Computed values

According to GGA-PBEsol, HfWO4 [Pc] (under +3.6% shear between [001] and [010]) has a calculated band gap of 0.00 eV.
At the r²SCAN level, CaVAsO6 [Cm] shows a calculated band gap of 2.56 eV.
According to GGA-PBEsol, ordered Ta0.5Nb0.5MoNi6 [Pmm2] ((001)-plane biaxial strain: -1.5%) has a calculated band gap of 0.00 eV.
According to HSE06@PBE, an ultrathin sheet of ordered W0.5Mo0.5Se0.75S0.25Te (biaxial in-plane strain ε = +0.5%) has a calculated band gap of 1.69 eV.
When GaN (wurtzite, P63mc) is measured, the band gap is 3.4 eV (at Γ). At the HSE06@PBE level, GaN [P63/mmc] shows a calculated band gap of 2.49 eV.
According to r²SCAN, a sheet of GeBi2S2Te2 (+3.2% uniaxial strain in its plane, at right angles to a shortest lattice vector, other dimensions held) has a calculated band gap of 0.94 eV.
According to HSE06@PBE, ordered ZnS0.75Te0.25 [Cm] has a calculated band gap of 1.69 eV.
Experiment gives unstrained Sr2TiO4 (Ruddlesden-Popper n=1 layered perovskite, tetragonal, I4/mmm) a band gap of 3.33 eV (powder, UV-Vis diffuse reflectance). According to GGA-PBEsol, Ruddlesden-Popper Sr2TiO4 [I4/mmm] (+1.5% biaxial strain in the (100) plane) has a calculated band gap of 2.00 eV.